DFT results

r2SCAN run on Sr3Al2O6 in R3c, (01-12) slab finished: surface energy = 1.2 J m⁻²
r2SCAN run on KSrVO4 in P212121 finished: volume = 15 Å³ per atom; vs measured: volume = 15.72 Å³/atom (diffraction)
PBEsol run on rock-salt LuTe in Fm-3m finished: mass density = 9.54 g/cc, E_hull (compound itself excluded from the hull) = 57 meV atom⁻¹, electronic density of states at the Fermi level N(EF) = 0.55 per eV per atom
r²SCAN+U run on Gd4Mo4O11 in Pbam finished: net spin moment = 0.0 μB/atom
r²SCAN+rVV10 run on Ca2Pd3Ge in R-3m, (0001) surface finished: work function φ = 2.8 eV
r2SCAN run on WAlB MAB phase finished: volume = 12 Å³ per atom
RPBE run on Pd13Ge2 in P-1, (212) surface finished: surface energy = 1.0 J m⁻²
r2SCAN run on HfVW in Imma, (001) surface finished: work function φ = 3.7 eV
r2SCAN run on monoclinic Nb6C5 in C2/m, (10-1) surface finished: work function φ = 3.7 eV
r2SCAN run on Ta4W in I4/m, (301) slab finished: work function φ = 4.0 eV
HSE06 with spin-orbit coupling run on InTaS2 in P-6m2 finished: calculated band gap = 0.0 eV
r²SCAN+rVV10 run on SbAsTeSe2 in R3m, (11-20) surface finished: surface energy = 0.5 J m⁻²
HSE06 run on NaAg3TiTe4 in P-43m finished: calculated Eg^dir = 2.02 eV, calculated band gap with SOC = 1.74 eV
a fit to the RPA's screening (on r²SCAN's bands) run on ordered Cd0.75Zn0.25S in I-42m finished: range-separation parameter = 1.24 Å⁻¹
r2SCAN run on BaY7Mo8F48 in R-3 finished: mass density = 3.58 g/cc, E_hull (compound itself excluded from the hull) = 69 meV atom⁻¹, crystal binding energy relative to isolated atoms = 5.29 eV/atom, electronic density of states at the Fermi level N(EF) = 0.34 per eV per atom
r²SCAN+rVV10 run on β-P4S5, (021) slab finished: surface energy = 0.2 J m⁻²
r2SCAN run on DyFe2Al2B in P4/mmm finished: shear modulus = 89 GPa, Young's modulus of elasticity = 209 GPa
r2SCAN run on MgNiIr in Imma, (100) slab finished: work function φ = 4.3 eV
r2SCAN run on Ti8NH2 in P-3m1 finished: ΔHf = -0.5 eV/atom
r²SCAN+rVV10 run on Th3P4-type Nd3Se4 finished: mass density = 7.07 g/cc, E_hull (compound itself excluded from the hull) = 29 meV atom⁻¹, electronic density of states at the Fermi level N(EF) = 0.70 per eV per atom
HSE06 run on MgAl2H8 in P-3m1 finished: calculated band gap = 5.8 eV
r2SCAN run on NiPd2 in I4/mmm finished: lowest energy change on exchanging the positions of two dissimilar atoms = 0.39 eV
r²SCAN+rVV10 run on Sm3TmO6 in Ia-3 finished: volume = 16 Å³ per atom
r2SCAN run on WRh5 in Cmmm finished: net spin moment = 0.0 μB/atom